[DFT-r2SCAN] CoGeMg (No. 129): B_0 = 90 GPa
[DFT-r2SCAN] MgRu5V4 (No. 123): B_0 = 212 GPa
[DFT-r2SCAN] C2GaGeV4 (No. 187): B_0 = 195 GPa
[r2SCAN+rVV10] Li15Ba2Al2 (R-3m): B_0 = 16 GPa
[DFT-r2SCAN] MnNi5P (No. 123): B_0 = 193 GPa
[DFT-r2SCAN] Cu3Sn (No. 194): B_0 = 124 GPa [measured: Cu3Sn (Pmmn): bulk modulus 113.8 GPa (ultrasonic pulse-echo)]
[DFT-r2SCAN] Li2Y2Zn15 (No. 166): B_0 = 85 GPa
[r2SCAN+rVV10] SrSn3Se4 (R-3m): B_0 = 53 GPa
[r2SCAN+rVV10] Ag8Au (No. 139): B_0 = 119 GPa
[r2SCAN+rVV10] GeIn2N4Zn (No. 31): B_0 = 161 GPa
[r2SCAN+rVV10] C3Mo2Sm2 (No. 12): B_0 = 163 GPa
[DFT-r2SCAN] Cr4Ta11 (No. 136): B_0 = 183 GPa
[DFT-r2SCAN] Te (No. 152): B_0 = 16 GPa [measured: bulk modulus 23 GPa (298 K)]
[r2SCAN+rVV10] In3MgPd (No. 12): B_0 = 62 GPa
[DFT-r2SCAN] Ag2CdLu (No. 225): B_0 = 88 GPa
[DFT-r2SCAN] Tm3Al5O12 (Ia-3d): B_0 = 195 GPa
[DFT-r2SCAN] mullite-type Al4Bi2O9: B_0 = 122 GPa [measured: bulk modulus 122 GPa (synchrotron powder XRD in diamond anvil cell)]
[DFT-r2SCAN] Fe4Ga13 (No. 12): B_0 = 87 GPa
[r2SCAN+rVV10] S2Sn (No. 122): B_0 = 19 GPa [measured: S2Sn (P-3m1): bulk modulus 27.9 GPa]
[r2SCAN+U] LuO3Ti perovskite: B_0 = 189 GPa
[DFT-r2SCAN] Se4Ti11 (No. 12): B_0 = 123 GPa
[r2SCAN+rVV10] Al2Ba3N4 (No. 52): B_0 = 87 GPa
[DFT-r2SCAN] LaN3V (No. 1): B_0 = 130 GPa
[DFT-r2SCAN] Ga3RuTb (No. 221): B_0 = 122 GPa